Formula & Space group & Case & experiment & Theory & Result \\
\hline
NbSe$_3$Sr & Pm$\bar{3}$m & - & - & HSE06 & volume 26 Å³ per atom \\
V5CoSi2 & P-4m2 & - & - & r²SCAN & formation energy -0.5 eV per atom \\
GaNiRhZn & F$\bar{4}$3m & +3.6% biaxial strain in the (110) plane, other dimensions held & - & r²SCAN & mean distance to the nearest neighbour 2.565 Å; shortest distance from Zn to its first shell of neighbours 2.571 Å; longest distance from Zn to its first shell of neighbours 2.634 Å \\
P & R$\bar{3}$m & - & P (Cmce): volume = 19.03 Å³/atom (293 K, diffraction) & HSE06+D3(BJ) & volume 17 Å³ per atom \\
N$_3$OSTi$_4$ & Cm & +1.6% biaxial strain in the (001) plane & - & r²SCAN & calculated band gap 0.0 eV \\
Ba$_3$Sn$_5$ & Cmcm & +3% biaxial strain in the (001) plane & unstrained Ba3Sn5 (Cmcm): volume = 34.51 Å³/atom (diffraction) & r²SCAN & volume 37 Å³ per atom \\
MgLuCu2 & P4/mmm & - & - & MACE-MPA-0 (machine-learned potential) & lowest optical phonon at the zone centre (negative if imaginary) 97.70 cm⁻¹ \\
Zr4PtCu & I422 & +2% biaxial strain in the (100) plane & - & r²SCAN & density of states within about 0.2 eV of the Fermi level 0.987 states/eV per atom; energy relative to the unstrained cell 5.839 meV/atom; mean in-plane stress, positive in tension 2.385 GPa \\
C$_2$N$_2$Te$_3$ & Pnma & - & - & GW (G0W0@r²SCAN) & calculated band gap 3.0 eV \\
AlAsIn$_4$Sb$_4$ & I$\bar{4}$m2 & - & - & MACE-MPA-0 (machine-learned potential) & volume 33 Å³ per atom \\
BaCdClP & R3m & - & - & HSE06 & calculated smallest direct gap 1.983 eV \\
C$_4$H$_8$N$_2$O$_2$Se & P$\bar{1}$ & at 4.5 GPa & - & HSE06+D3 & volume 8 Å³ per atom \\
BFe$_3$ & I$\bar{4}$2m & - & BFe3 (tetragonal, I-4): density = 7.3 g/cm³ & GGA-PBEsol & lattice constant a 8.429 Å; lattice constant c 4.144 Å; density 8.046 g/cm³; mean distance to the nearest neighbour 2.110 Å \\
HfMgNi$_4$ & F$\bar{4}$3m & - & - & LDA & density of states within about 0.2 eV of the Fermi level 0.646 states/eV per atom \\
AsNbSn & P4/nmm & - & - & vdW-DF-C09 & density of states within about 0.2 eV of the Fermi level 0.383 states/eV per atom \\
Ag$_3$CuHg$_2$S$_8$Si$_2$ & P1 & at 0.5 GPa & - & r²SCAN & volume 21 Å³ per atom \\